DFT results

When MoSi2-type Au₂Al (+0.8% uniaxial strain parallel to [110]) is calculated with r2SCAN+D3(BJ)-ATM, the average volume per atom is 16.3 Å³ per atom.
When YPt3B2 (P6/mmm) is calculated with PET-OMat-S (machine-learned potential), the ΔH_f is -0.57 eV/atom.
When Co1 Pt8 (#139) is calculated with SevenNet-0 (machine-learned potential), the frequency of the lowest Γ-point optical mode (negative values denote imaginary frequencies) is 48.33 1/cm.
When Y2TeH4 (R-3m) is calculated with r2SCAN, the frequency of the lowest Γ-point optical mode (negative values denote imaginary frequencies) is 107.4 1/cm.
When Ge1 Zn1 (#2) (in the unit cell of AlGe) is calculated with HSEsol, the calculated bandgap is 0.00 eV.
We ran PBEsol on YRhAu2 (P4/mmm) (remark: without LO-TO splitting) and found that its highest-frequency Γ mode without LO–TO splitting is 193 1/cm.
When Br2 Cl4 Mn1 Rb2 (#139) (in the unit cell of K₂MnCl₄Br₂) is calculated with PBEsol+U, the magnetic moment is 0.33 μ_B/atom.
When zinc blende HgTe is calculated with r2SCAN, the average volume per atom is 35.5 Å³ per atom. As measured, HgTe (F-43m) has a volume of 33.50 Å³/atom (diffraction).
When Ir1 Ru1 (#129) is calculated with r2SCAN, the 300 K lattice-scattering resistivity in the basal plane is 7.566 μΩ-cm, the c-axis ρ_e-ph at 300 K is 9.219 μΩ-cm, the electron-phonon coupling constant λ is 0.593 and the electron mean free path (EMFP) at 300 K is 5.954 nm.
We ran SG4 on TiRu (Cmmm) and found that its average DOS within approximately ±0.4 eV of the Fermi level is 0.852 states/eV per atom, its Drude plasma energy ħω_p averaged over directions is 6.905 eV and its orientation-averaged ρλ product is 6.499 10⁻¹⁶ Ω m².
When C1 Sc1 Sn1 Zr1 (#186) is calculated with MACE-MPA-0 (machine-learned potential), the ΔH_f is -0.77 eV/atom.
When Lu1 Pt1 Si1 (#62) is calculated with LDA (remark: doubtful: it includes the strain energy of another functional's geometry), the ΔH_f is -1.21 eV/atom.
We ran r2SCAN on Ge1 Mn1 (#191) and found that its ρ is 6.964 g cm⁻³, its mean nearest-neighbour distance is 2.520 Å, its unit-cell parameter a is 5.073 Å, its c-axis length is 4.095 Å and its ⟨d_NN⟩ (Ge site, 6-fold coordination) is 2.524 Å.
We ran HSE06 on As1 Ga2 In2 N3 (#156) and found that its frequency of the lowest Γ-point optical mode (negative values denote imaginary frequencies) is 51.00 1/cm.
When B2 Cd1 Ge1 O6 (#148) (in the unit cell of MgB₂GeO₆) is calculated with GW (G₀W₀@r2SCAN), the calculated bandgap is 7.17 eV.
When Cs1 K1 O3 Pb2 (#5) is calculated with RS-DDH, the calculated bandgap is 3.09 eV.
We ran PBEsol on Ba1 Mo2 O8 Pb1 (#82) and found that its polycrystalline longitudinal elastic wave velocity v_l is 4.059 km s⁻¹, its transverse wave speed c_T in a polycrystalline solid is 1.920 km s⁻¹ and its Θ_D (elastic) is 257.9 K.
We ran HSE06 on MgCd2HgSe4 (Amm2) and found that its calculated smallest direct gap is 1.302 eV.
When Ga1 Ir7 (#225) is calculated with HSE12 (remark: without LO-TO splitting), the highest-frequency Γ mode without LO–TO splitting is 223 1/cm.
We ran PBEsol on Zr3Nb3Ir2 (R32) (on the lattice of Ti3Nb3Ir2) and found that its calculated bandgap is 0.00 eV.
We ran PET-OMAD-S (machine-learned potential) on Ag2 Be1 Si1 Te4 (#121) and found that its incompressibility is 51 GPa.
We ran GFN1-xTB (tight binding) on Ga2AlAs3 (I-4m2) and found that its average volume per atom is 23.2 Å³ per atom.
We ran PBEsol on Au2 Ti3 (#139) and found that its stiffness matrix element C33 is 186.4 GPa, its stiffness matrix element C44 is 87.30 GPa, its ν_VRH is 0.340, its polycrystalline longitudinal elastic wave velocity v_l is 4.508 km s⁻¹, its transverse wave speed c_T in a polycrystalline solid is 2.221 km s⁻¹ and its Θ_D (elastic) is 291.4 K.
When LaYMo2B2N2 (P4mm) is calculated with rev-vdW-DF2 (remark: doubtful: it includes the strain energy of another functional's geometry), the ΔH_f is -0.94 eV/atom.
We ran evGW0@PBEsol on ordered Cd₀.₅Zn₀.₅Te (#160) and found that its calculated bandgap is 1.66 eV.
When Au1 Ba2 Bi1 (#225) is calculated with PBEsol, the incompressibility is 35 GPa.
We ran vdW-DF-cx on CaC2-type SrC₂ ((110) plane strained biaxially by -1.2%) and found that its average volume per atom is 18.4 Å³ per atom. In the lab, unstrained SrC2 (I4/mmm) shows a volume of 19.09 Å³/atom (diffraction).
We ran HSE06 on Y1 Zn5 (#191) and found that its average volume per atom is 17.2 Å³ per atom. Experiment gives Y1 Zn5 (P6/mmm) a volume of 17.00 Å³/atom (diffraction).
When Ca1 H6 Zr1 (#225) is calculated with r2SCAN, the reciprocal of the direction-averaged inverse hole effective mass is 0.935 mₑ.
When Ba1 Pt2 Sc1 Zn1 (#119) is calculated with PBEsol, the stiffness matrix element C33 is 130.0 GPa, the stiffness matrix element C44 is 24.05 GPa, the Drude plasma energy ħω_p averaged over directions is 3.427 eV, the intraband plasma energy for polarisation parallel to the basal plane is 3.204 eV, the ω_p ∥ c is 3.834 eV and the orientation-averaged ρλ product is 19.19 10⁻¹⁶ Ω m².
We ran r2SCAN on Ge1 Mn2 Pt1 (#123) (ε = -3.6% along [100], all other strain components zero) and found that its average DOS within approximately ±0.2 eV of the Fermi level is 0.557 states/eV per atom, its average Fermi velocity is 4.437 10⁵ m/s, its spin polarization around the Fermi energy is 9.26 %, its maximum site-projected spin moment is 3.898 μ_B, its strain energy is 10.86 meV per atom and its uniaxial stress (+ tensile, − compressive) is -6.573 GPa.
When Rb1 S1 Tl1 (#156) is calculated with RPA@r2SCAN, the ΔH_f is -0.86 eV/atom.